DFT results

With r2SCAN, we obtain for ZnAuCa in Pnma, No. 62 a unit-cell edge length a of 7.181 Å, a b-axis lattice constant of 4.524 Å, a lattice constant c of 7.788 Å, a calculated density of 7.940 g cm⁻³ and an average nearest-neighbor distance of 2.792 Å.

Calculations on AsOF in P21, No. 4 ((010) in-plane biaxial strain of +1%) with rev-vdW-DF2 yield a unit-cell edge length a of 4.042 Å, a b-axis lattice constant of 4.383 Å, a lattice constant c of 5.689 Å, a calculated density of 3.640 g cm⁻³, an average nearest-neighbor distance of 1.813 Å and a minimum distance from F to its nearest neighbors of 1.823 Å.

With r2SCAN, we obtain for Zr2Ti5C3N4 in R3m a unit-cell edge length a of 3.111 Å, a lattice constant c of 53.10 Å, a calculated density of 5.751 g cm⁻³, an average nearest-neighbor distance of 2.170 Å, a minimum distance from Zr to its nearest neighbors of 2.245 Å and a longest Zr–X distance (X = first-shell neighbor) of 2.315 Å.

Calculations on BCl3 in P63/m (at 8 GPa) with HSE06+D3 yield a unit-cell edge length a of 5.500 Å, a lattice constant c of 5.621 Å, a calculated density of 2.643 g cm⁻³, an average nearest-neighbor distance of 1.716 Å and an average distance from the Cl site to the atoms in its nearest-neighbour shell of 1.716 Å. Experimentally, BCl3 (hexagonal, P63) at ambient pressure has a density of 1.8 g/cm³ (calculated from unit cell).

Calculations on C28H12F4N4O2S2 in P-1 (at 4 GPa) with r2SCAN+D3(BJ) yield a unit-cell edge length a of 6.367 Å, a b-axis lattice constant of 7.481 Å, a lattice constant c of 11.19 Å, a calculated density of 1.978 g cm⁻³, an average nearest-neighbor distance of 1.234 Å and a minimum distance from N to its nearest neighbors of 1.156 Å. Measurements on C28H12F4N4O2S2 (P-1) find a = 7.971, b = 11.72, c = 7.066 Å (single crystal, 298 K, single-crystal X-ray diffraction, on the paper's own axes).

Calculations on TiNb3CN3 in P3m1 with r2SCAN yield a unit-cell edge length a of 3.052 Å, a lattice constant c of 10.65 Å, a calculated density of 7.356 g cm⁻³, an average nearest-neighbor distance of 2.177 Å, a minimum distance from Ti to its nearest neighbors of 2.101 Å and a longest Ti–X distance (X = first-shell neighbor) of 2.260 Å.

With r2SCAN, we obtain for D022 NbPd3 in I4/mmm (-1.2% biaxial strain in the (001) plane) a unit-cell edge length a of 3.858 Å, a lattice constant c of 8.134 Å, a calculated density of 11.31 g cm⁻³, an average nearest-neighbor distance of 2.728 Å, a minimum distance from Nb to its nearest neighbors of 2.728 Å and a longest Nb–X distance (X = first-shell neighbor) of 2.803 Å. In the lab, unstrained NbPd3 (D022, I4/mmm) shows a = 3.895, c = 7.913 Å.

With r2SCAN, we obtain for RuLaGeSi in P21/m, No. 11 a unit-cell edge length a of 4.521 Å, a b-axis lattice constant of 4.194 Å, a lattice constant c of 8.522 Å, a calculated density of 7.176 g cm⁻³, an average nearest-neighbor distance of 2.574 Å and a lattice angle β of the conventional cell of 102.6 deg.